{"compound": "scheelite gadolinium vanadate", "system": "S substitutional on O (S_O), 1 in 16", "method": "GGA-PBEsol", "unit cell dimension a [Å]": 5.118, "unit-cell parameter c [Å]": 11.47, "avg. dopant–NN distance [Å]": 2.116, "volume change per atom [%]": 4.495}
{"compound": "monoclinic Ti2ScYO7", "space_group": "No. 5", "system": "N substitutional on O (N_O) (site 3 of 4), 14.3% N", "method": "r²SCAN", "unit cell dimension a [Å]": 6.607, "b-axis lattice constant [Å]": 9.205, "unit-cell parameter c [Å]": 5.265, "avg. dopant–NN distance (2 neighbors) [Å]": 1.905, "volume change per atom [%]": 2.269}
{"compound": "hexagonal RhMn3Nb2", "space_group": "No. 194", "system": "neutral Nb-on-Rh antisite defect (Nb_Rh), 36-atom cell", "method": "r²SCAN+rVV10", "density of electronic states g(E) within roughly 0.4 eV on either side of the Fermi level [states/eV per atom]": 1.057}
{"compound": "tetragonal Ga2Ti2Y", "space_group": "No. 139", "system": "(100) surface, 4.0 Å film", "method": "HSE", "remark": "doubtful: it includes the strain energy of another functional's geometry", "γ_surf [J m-2]": 1.58}
{"compound": "tetragonal PtCs3O4", "space_group": "No. 139", "method": "MACE-MPA-0 (machine-learned potential)", "minimum optical phonon frequency ω_min at the Γ point (imaginary modes negative) [cm-1]": 34.58}
{"compound": "monoclinic Ga3Co7", "space_group": "No. 12", "method": "r²SCAN", "remark": "doubtful", "isotropic shear modulus μ (Hill approximation) [GPa]": 89.20, "Hill-averaged Young's modulus [GPa]": 230.4, "Poisson's ratio (Hill)": 0.291, "isotropic aggregate VP [km s⁻¹]": 5.822, "polycrystalline shear wave velocity [km s⁻¹]": 3.160, "Debye temperature from elastic constants [K]": 464.3}
{"compound": "triclinic Ga4Al2PBi3Sb2", "space_group": "No. 1", "method": "GGA-PBEsol", "E_mix (ref. Ga4Al2PSb5 and Ga4Al2PBi5, both R3) [meV per atom]": -2.984}
{"compound": "orthorhombic Pb4MgS4Se", "space_group": "No. 44", "system": "(100) surface, 8.1 Å film", "method": "PET-MAD-S 1.6 (machine-learned potential)", "γ_surf [J m-2]": 0.41}
{"compound": "monoclinic SiGe", "space_group": "No. 5", "expt.": "Si0.5Ge0.5 (alloy, amorphous): optical gap = 1.43 eV (film, hydrogenated a-Si,Ge:H, about 50 at.% Ge, magnetron sputtered, Tauc plot)", "method": "MS-PBEl", "calculated VBM–CBM gap [eV]": 0.78}
{"compound": "orthorhombic Zn5Pt6Zr", "space_group": "No. 65", "system": "(010) surface, 18.0 Å film", "method": "HISS", "density of electronic states g(E) within roughly 0.2 eV on either side of the Fermi level [states/eV per atom]": 0.286}
{"compound": "orthorhombic Al4PtPd5Ca2", "space_group": "No. 65", "method": "r²SCAN", "V/N [A^3/atom]": 17.7}
{"compound": "trigonal Sn6Ge5Si", "space_group": "No. 156", "system": "Ga substitutional on Ge (Ga_Ge) (site 2 of 5), 1 in 15", "method": "GGA-PBEsol", "density of electronic states g(E) within roughly 0.4 eV on either side of the Fermi level [states/eV per atom]": 0.149}
{"compound": "InBP2", "space_group": "P3m1", "system": "(11-20) surface, 7.2 Å film", "method": "PBEsol+D3", "valence band maximum below the vacuum level [eV]": 4.96}
{"compound": "orthorhombic MnLi2Br4", "space_group": "No. 65", "system": "Pt substitutional on Li (Pt_Li), 1 in 8", "method": "HSE", "substitution energy E_sub [eV]": 4.52}
{"compound": "hexagonal PbSiGe3O9", "space_group": "No. 188", "method": "HSE", "calculated VBM–CBM gap [eV]": 4.76}
{"compound": "cubic IrCrTi2", "space_group": "No. 225", "method": "r²SCAN", "V/N [A^3/atom]": 14.4}
{"compound": "monoclinic Mo2W2V7", "space_group": "No. 12", "system": "(100) surface, 16.2 Å film", "method": "r²SCAN", "γ_surf [J m-2]": 3.22}
{"compound": "trigonal SnV2O6", "space_group": "No. 162", "system": "neutral interstitial Li (Li_i), 27-atom cell, from the pure elements", "method": "vdW-DF2", "energy of formation [eV]": -1.52}
{"compound": "cubic AlInScY", "space_group": "No. 216", "method": "MACE-MPA-0 (machine-learned potential)", "bulk modulus [GPa]": 62}
{"compound": "tetragonal Sn2Nb", "space_group": "No. 139", "system": "(001) surface, 9.3 Å film", "expt.": "bulk Sn2Nb (Fddd): band gap = 0 eV (a metal, no gap)", "method": "HSE", "calculated VBM–CBM gap [eV]": 0.00}
{"compound": "orthorhombic AlNi3Co3Nb", "space_group": "No. 38", "system": "Sn substitutional on Al (Sn_Al), 1 in 4", "method": "AM05", "remark": "doubtful: it includes the strain energy of another functional's geometry", "substitution energy E_sub [eV]": 0.96}
{"compound": "orthorhombic CuAuMgO4", "space_group": "No. 74", "system": "Na substitutional on Mg (Na_Mg), 1 in 4", "method": "r²SCAN", "unit cell dimension a [Å]": 5.437, "b-axis lattice constant [Å]": 5.841, "unit-cell parameter c [Å]": 12.12, "avg. dopant–NN distance (4 neighbors) [Å]": 2.200, "volume change per atom [%]": 3.095}
{"compound": "ZnIn2TiO6", "space_group": "R3", "system": "neutral O vacancy (3-fold site), 40-atom cell", "method": "HSE", "greatest distance moved by any host atom [Å]": 0.476}
{"compound": "trigonal Al2GaInN4", "space_group": "No. 156", "system": "neutral N vacancy (V_N) (site 5 of 8), 48-atom cell, from the pure elements", "method": "GGA-PBEsol", "energy of formation [eV]": 4.98}
{"compound": "hexagonal Hg3Eu", "space_group": "No. 194", "method": "HSE", "remark": "not the ground state; doubtful: it includes the strain energy of another functional's geometry", "E_f [eV atom⁻¹]": -0.42}
{"compound": "monoclinic ZnNa2GeO4", "space_group": "No. 7", "system": "N substitutional on O (N_O) (site 1 of 4), 1 in 16", "method": "LAK", "calculated width of the largest electronic gap close to EF [eV]": 1.785, "calculated gap between the highest occupied and lowest unoccupied levels [eV]": 1.785}
{"compound": "tetragonal SnRh8", "space_group": "No. 139", "method": "HSE", "calculated VBM–CBM gap [eV]": 0.00}
{"compound": "Mg2Zn3S4Se", "space_group": "Cm", "system": "neutral S vacancy (site 2 of 4), 30-atom cell", "method": "LDA", "calculated width of the largest electronic gap close to EF [eV]": 1.987, "calculated gap between the highest occupied and lowest unoccupied levels [eV]": 1.987}
{"compound": "beta-gallia", "space_group": "No. 12", "system": "As substitutional on Ga (As_Ga) (4-fold site), 1 in 12", "expt.": "undoped Ga2O3 (C2/m): band gap = 4.8 eV", "method": "HSE", "calculated width of the largest electronic gap close to EF [eV]": 2.959, "calculated gap between the highest occupied and lowest unoccupied levels [eV]": 2.959}
{"compound": "monoclinic CdZnBaCs2S4", "space_group": "No. 8", "method": "HSE", "average bond length from Zn to its 4 closest atoms [Å]": 2.466, "average bond length from Cd to its 4 closest atoms [Å]": 2.563}
{"compound": "monoclinic Cu6AgNi", "space_group": "No. 6", "method": "HSE", "density of electronic states g(E) within roughly 0.4 eV on either side of the Fermi level [states/eV per atom]": 0.258}
{"compound": "trigonal GaAl3Ba2O8", "space_group": "No. 143", "method": "HSE", "density [g/cm³]": 4.324, "mean nearest-neighbour distance [Å]": 1.912, "unit cell dimension a [Å]": 5.237, "unit-cell parameter c [Å]": 8.945, "average bond length from Al to its 4 closest atoms [Å]": 1.749, "average bond length from Ga to its 4 closest atoms [Å]": 1.827}